DFT results

According to r2SCAN, LaCu2O4 in C2/c (remark: the magnetic order is undecided) has a max. atomic moment of 0.56 μB, a magnetization of 0.00 T and an energy by which FM order is favored over the best competing order of -1 meV per magnetic atom. According to r²SCAN+U+rVV10, RbYMnWO6 in P2_1 has a G-modulus of 36 GPa and a Young's modulus of 93 GPa. According to r2SCAN, BaCdO2 in Pnma has a hydrogenic donor binding energy of 18.8 meV, a donor Bohr radius of 21.8 Å and a static dielectric constant for point-charge screening of 17.4. At the r²SCAN+rVV10 level, Ag2MgGeS4 in I-4 shows an E_form of -0.6 eV/atom. At the r2SCAN level, BaGeO3 in P2_12_12_1 shows a G-modulus of 26 GPa and a Young's modulus of 68 GPa. According to r²SCAN+rVV10, Au4In3Sn2Sb in P3m1 has an E_form of -0.2 eV/atom. According to r2SCAN, Sc8CN3 in R-3m has an E_form of -1.2 eV/atom. At the r²SCAN+rVV10 level, Mg3CdTe4 in P-4m2 shows a magnetic moment per atom of 0.0 μB per atom. At the the study of a defect (r²SCAN+rVV10, along one configuration coordinate) level, Ti on Se's site in beta-InSe in P63/mmc shows a full width at half maximum of the defect emission at room temperature of 0.44 eV and a defect Huang-Rhys factor S of 82.9. At the r2SCAN level, K2HfO3 in P6_3/mcm shows a bulk modulus B of 86 GPa. According to PBEsol, Ir3Te8 in R-3 has a theoretical density of 10.08 g/cm³, a decomposition energy (negative if stable) of -18 meV atom⁻¹ and a Fermi-level density of states of 0.33 per eV per atom. At the r2SCAN level, NaBaBO3 in C2/m shows a mean atomic volume of 13 A^3/atom. Measurements on NaBaBO3 (C2/m) find a volume of 13.52 Å³/atom (296 K, diffraction).